compound	symmetry	case	functional	remark	result	expt.
monoclinic ordered LiTa0.5Nb0.5O3	#5	-	DFT-PBEsol	doubtful: it includes the strain energy of another functional's geometry	enthalpy of formation -2.66 eV/atom	-
tetragonal ordered Sn0.5Ge0.5S	#129	-	rev-vdW-DF2	without LO-TO splitting	highest phonon wavenumber at q = 0 (without LO–TO splitting) 242 cm-1	-
monoclinic ordered Ge0.5Si2.5N4	#6	under biaxial strain of +1.6% in the (010) plane	DFT (LDA)	doubtful	hole effective mass mh* harmonically averaged over directions 1.278 m0	-
hexagonal niobium phosphide	#194	initially wurtzite	WC	-	calculated E_gap 0.00 eV	NbP (non-centrosymmetric tetragonal, I41md): band gap 0 eV (metallic, no gap)
cadmoselite (cadmium selenide)	-	under uniaxial strain of -1.5% in the [11-20] direction	DFT-PBE	-	elastic strain energy 0.889 meV atom⁻¹; uniaxial stress (tension positive) -0.635 GPa	-
rhombohedral Bi3Se4	#166	uniaxially strained by +1.6% along [11-20], zero transverse strain	revPBE+D3(BJ)	-	density of states N(E) averaged over approximately EF ± 0.2 eV 0.378 states/eV per atom	-
tetragonal NiAs2O4	#135	-	DFT-PBE	-	largest single-site spin moment (m_max) 1.559 Bohr magnetons	-
hexagonal Cu6ZnGe	#187	under uniaxial strain of +2% in the [0001] direction	PET-OMAD-S (machine-learned potential)	-	elastic strain energy 2.443 meV atom⁻¹; uniaxial stress (tension positive) 3.172 GPa	-
rhombohedral AgNaBr2	#166	fixed AgNaCl2 cell	PBE+D3	-	calculated direct band gap 2.440 eV	-
rhombohedral MgSbSe3	#148	-	PET-OMAD-S+D3(BJ) (machine-learned potential)	-	bulk elastic modulus 37 GPa	-
Pd3Pt5	I4/mmm	-	EAM (force field)	-	V/N 14.8 Å3/atom	-
TiVGe4	F222	-0.8% biaxial strain in the (001) plane	DFT-PBEsol	-	maximum first-shell V–neighbour separation r_max 2.806 angstrom; relative change in the (001) interplanar spacing 0.429 %	-